First-principles data

| crystal | symmetry | case | experiment | method | remark | calculated energy band gap [eV] |
|---|---|---|---|---|---|---|
| ordered Ti0.5Hf0.5O2 | Cmmm | on the lattice of GeHfO4 | Ti0.5Hf0.5O2 (orthorhombic, Pbcn): optical gap = 3.42 eV (film, as deposited, indirect allowed transition, XPS Hf:Ti 0.48:0.52, optical absorption) | DFT (PBE) | doubtful | 2.16 |
| CdSnS2 | R3m | -0.75% uniaxial strain along [1-100] | - | r²SCAN+rVV10 | - | 0.71 |
| FeAl | Pm-3m | +1.6% biaxial strain in the (001) plane | unstrained FeAl (Pm-3m): band gap = 0 eV (metallic, no gap) | r2SCAN meta-GGA | - | 0.00 |
| Sr4AsNbO8 | C2/m | - | - | HSE06@PBE | - | 1.26 |
| ordered WSe0.5Te1.5 | Pm | +1.5% uniaxial strain along [010] | - | r²SCAN+rVV10 | - | 0.00 |
| LaLuAl2O6 | I-42m | +1.5% biaxial strain in the (001) plane | - | AM05 | - | 3.94 |
| MgZn2In2O6 | R3m | +0.8% biaxial strain in the (0001) plane | - | TPSS | - | 1.02 |
| HfSn3O8 | P-4m2 | on the lattice of HfZr3O8 | - | revPBE | - | 0.98 |
| BiSbO4 | Cmmm | +1.6% biaxial strain in the (001) plane | - | DFT (PBEsol) | - | 0.82 |
| r-BN | - | - | optical gap = 5.95 eV (3-layer polytype, 8 K, micro-photoluminescence) | optB86b-vdW | - | 4.06 |
| HfZr2Nb2N5 | R3m | at 4 GPa | - | r²SCAN+SOC | - | 0.00 |
| Bi2TiAlO6 | I4/m | at 3 GPa | - | rSCAN | - | 0.00 |
| HfVS4 | P-6m2 | +1.6% biaxial strain in the (0001) plane, other dimensions held | - | PBE+D3(BJ) | - | 0.00 |
| Hf3N2O3 | Cmcm | +0.75% uniaxial strain along [001] | - | r2SCAN meta-GGA | - | 3.77 |
| InBPSb | R3m | - | - | HSE06@PBE | - | 1.01 |
| SrZn5 | P6/mmm | on the lattice of CaZn5 | - | WC | - | 0.00 |
| AlB2-type ScB2 | P6/mmm | - | band gap = 0 eV (a metal, no gap) | r2SCAN meta-GGA | - | 0.00 |
| ordered Hf0.75Zr0.25O2 | P-4m2 | - | - | DFT (PBE) | - | 4.36 |
| zinc-blende InAs | - | - | band gap = 0.36 eV (sphalerite, at Γ) | PBEsol+D3(BJ)-ATM | - | 0.00 |
| Ni2AuIn3 | Cccm | at 7.5 GPa | - | r2SCAN meta-GGA | - | 0.00 |
| WRu2 | Fd-3m | on the lattice of NbRu2 | - | rSCAN | - | 0.00 |
| InSbTe3 | R3m | - | - | vdW-DF-C09 | - | 0.00 |
| HfSnS4 | P-3m1 | - | - | HSE06@PBE | - | 1.80 |
| Y2ScInN4 | C2/m | +2.4% uniaxial strain along [001], other dimensions held | - | DFT-LDA | - | 0.77 |